Calculated properties

Within PBEsol, NiCr2SnO6 in R3 (+0.75% biaxial strain in the (11-20) plane) is found to have a theoretical bandgap energy of 0.97 eV.

Within r²SCAN+D3(BJ), C6H14CuN4O12 in P-1 is found to have a theoretical bandgap energy of 1.67 eV.

ZnCu2Ni6 in Fmmm was studied in HSE12s (remark: doubtful: it relaxed to a cell whose proportions differ from the given one's by over 8%), where its theoretical bandgap energy equals 0.00 eV.

MnCu2Zn in P4/mmm (-1% biaxial strain in the (001) plane) was studied in HSE06, where its theoretical bandgap energy equals 0.00 eV.

Experimentally, Xe (Fm-3m) has a band gap of 9.3 eV (exciton series limit in absorption and reflection). Within LDA, Xe in Fmmm is found to have a theoretical bandgap energy of 5.59 eV.

Ni3RuBaO8 in R-3m was studied in HSE06, where its theoretical bandgap energy equals 1.67 eV.

Within TASK, B5PAs3Sb in R3m (+0.5% biaxial strain in the (0001) plane) is found to have a theoretical bandgap energy of 0.79 eV.

Experiment gives CuCaO2 (P4/mmm) at ambient pressure a band gap of 1.5 eV. CuCaO2 in Cmmm (external pressure of 4 GPa) was studied in HSE12 (remark: doubtful), where its theoretical bandgap energy equals 0.22 eV.

As measured, unstrained Bi2Se2Te (alloy, R-3m) has a band gap of 0.25 eV (ARPES at 10-80 K). skippenite (Bi2Se2Te) in R-3m (+1.5% isotropic strain within the (11-20) plane) was studied in r²SCAN+D3(BJ), where its theoretical bandgap energy equals 1.03 eV.

Within mBEEF, MoPt in Pmma (+3% biaxial strain in the (001) plane) is found to have a theoretical bandgap energy of 0.00 eV.

Cs2CaPb2Te4 in C2/m was studied in r2SCAN, where its theoretical bandgap energy equals 1.10 eV.

Within r²SCAN-L, Al5Mo in R-3c is found to have a theoretical bandgap energy of 0.00 eV.

BiCd2SbO6 in R-3 (lattice fixed to that of Zn2BiSbO6) was studied in GW (G0W0 from r²SCAN), where its theoretical bandgap energy equals 3.30 eV.

potassium monouranate in I4/mmm was studied in r²SCAN+D3(BJ), where its theoretical bandgap energy equals 2.24 eV.

Within HSE06, Ir3Fe in I4/mmm is found to have a theoretical bandgap energy of 0.00 eV.

When AgCNS (C2/c) is measured, the band gap is 3.4 eV (powder, nanostructure, diffuse reflectance). monoclinic AgCNS (+4.5% [100]/[010] shear strain) was studied in CAM-B3LYP, where its theoretical bandgap energy equals 6.49 eV.

Within r²SCAN-L, MoHfCN in P3m1 is found to have a theoretical bandgap energy of 0.00 eV.

Pt9CrTi2 in P4/mmm (-3% isotropic strain within the (110) plane) was studied in TM, where its theoretical bandgap energy equals 0.00 eV.

Within optB88-vdW, VMo2Te6 in C2/m is found to have a theoretical bandgap energy of 0.00 eV.

Within HSE06, AgCd2AlSe4 in P1 (P1 order with 50% unlike pairs) is found to have a theoretical bandgap energy of 1.16 eV.

Within HSE06, Sc2In2Se3Te3 in Pm (at 4 GPa) is found to have a theoretical bandgap energy of 0.00 eV.

AgLi2IrH6 in P-3m1 (+1% biaxial strain in the (0001) plane) was studied in HSE06, where its theoretical bandgap energy equals 3.18 eV.

GaNiZr4 in P4/mcc (external pressure of 3 GPa) was studied in WC, where its theoretical bandgap energy equals 0.00 eV.

VMo3S8 in Imm2 was studied in rev-vdW-DF2, where its theoretical bandgap energy equals 0.00 eV.

Within HSE06, GaNi5Se2 in I4/mmm (-2% isotropic strain within the (001) plane) is found to have a theoretical bandgap energy of 0.00 eV.

Within HISS, platinum dinitride in Pa-3 (-1.6% isotropic strain within the (001) plane) is found to have a theoretical bandgap energy of 3.47 eV.

HfAu4Cd in C2/m (on the lattice of HfAu4Zn) was studied in HSE06, where its theoretical bandgap energy equals 0.00 eV.

Within GW (G0W0 from HSE06), Zn2Si2As3P in C2 is found to have a theoretical bandgap energy of 1.91 eV.

strontium diiodide in P6_3/mmc was studied in HSE06, where its theoretical bandgap energy equals 3.04 eV.

Within HSE06+D3(BJ), InScSeTe2 in R3m is found to have a theoretical bandgap energy of 0.79 eV.

Ir6VTi in P-6m2 was studied in WC, where its theoretical bandgap energy equals 0.00 eV.

Within EV93, Pb5Se2I6 in C2/m is found to have a theoretical bandgap energy of 1.92 eV.